{"compound": "C10H10Br4N2Zn", "space_group": "P21/c", "method": "HSE06+D3(BJ)", "theoretical min. direct gap [eV]": 2.861}
{"compound": "AlN", "system": "+3.38% shear strain between [11-20] and [1-100]", "method": "hybrid DFT (HSE06)", "theoretical min. direct gap [eV]": 5.609, "harmonic average of the effective mass of holes over crystal directions [mₑ]": 0.685, "E(ε) − E(0) [meV per atom]": 4.932, "σ_shear [GPa]": 4.494, "measured": "unstrained AlN (2H, P63mc): band gap 6.2 eV (direct)"}
{"compound": "cubic antiperovskite Ca3GeO", "space_group": "Pm-3m", "system": "+1% biaxial strain in the (001) plane", "method": "DFT (r2SCAN)", "theoretical min. direct gap [eV]": 0.161, "measured": "Ca3GeO (Imma): optical gap 0.8 eV (from a Tauc plot for a direct gap, at room temperature, by diffuse reflectance, on a pressed powder)"}
{"compound": "Cd5HgS3Te3", "space_group": "Cm", "system": "+1.6% biaxial strain in the (001) plane", "method": "HLE17", "theoretical min. direct gap [eV]": 1.036}
{"compound": "C18H16S2", "space_group": "P21/c", "system": "at 1.5 GPa", "method": "SCC-DFTB+LJ (tight binding)", "theoretical min. direct gap [eV]": 2.606}
{"compound": "C2H12Ga2N2", "space_group": "P21/c", "system": "+0.75% shear strain between [001] and [010]", "method": "rVV10", "theoretical min. direct gap [eV]": 4.582}
{"compound": "CdMg7S6Se2", "space_group": "P3m1", "system": "+3% biaxial strain in the (0001) plane, other dimensions held", "method": "hybrid DFT (HSE06)", "theoretical min. direct gap [eV]": 3.284, "E(ε) − E(0) [meV per atom]": 16.46, "direction-averaged in-plane stress σip (positive for tension) [GPa]": 3.544}
{"compound": "Al4As3Ga2P3", "space_group": "Pm", "system": "-0.5% biaxial strain in the (001) plane", "method": "HSE06@PBE", "theoretical min. direct gap [eV]": 2.027}
{"compound": "O4PtSe", "space_group": "Cmcm", "system": "at 2.5 GPa", "method": "DFT-LDA", "theoretical min. direct gap [eV]": 0.541}
{"compound": "BeMg2SeTe2", "space_group": "Imm2", "system": "-2.4% biaxial strain in the (010) plane", "method": "HSEsol", "theoretical min. direct gap [eV]": 2.107, "median optical transition energy [eV]": 6.072}
{"compound": "COSe", "space_group": "R3m", "system": "at 2 GPa", "method": "HISS", "theoretical min. direct gap [eV]": 5.476, "harmonic average of the effective mass of holes over crystal directions [mₑ]": 1.685}
{"compound": "double perovskite Cs2CuBiCl6", "space_group": "Fm-3m", "method": "hybrid DFT (HSE06)", "theoretical min. direct gap [eV]": 3.182}
{"compound": "AtK", "space_group": "F-43m", "method": "DFT (r2SCAN)", "theoretical min. direct gap [eV]": 3.764}
{"compound": "AsF6Tl", "space_group": "R-3", "method": "hybrid DFT (HSE06)", "theoretical min. direct gap [eV]": 2.721}
{"compound": "C4H10N4Se2", "space_group": "P-1", "system": "at 4 GPa", "method": "rVV10", "theoretical min. direct gap [eV]": 2.505}
{"compound": "Na3TaF8", "space_group": "C2/c", "system": "at 6 GPa", "method": "evGW0@PBEsol", "theoretical min. direct gap [eV]": 10.19}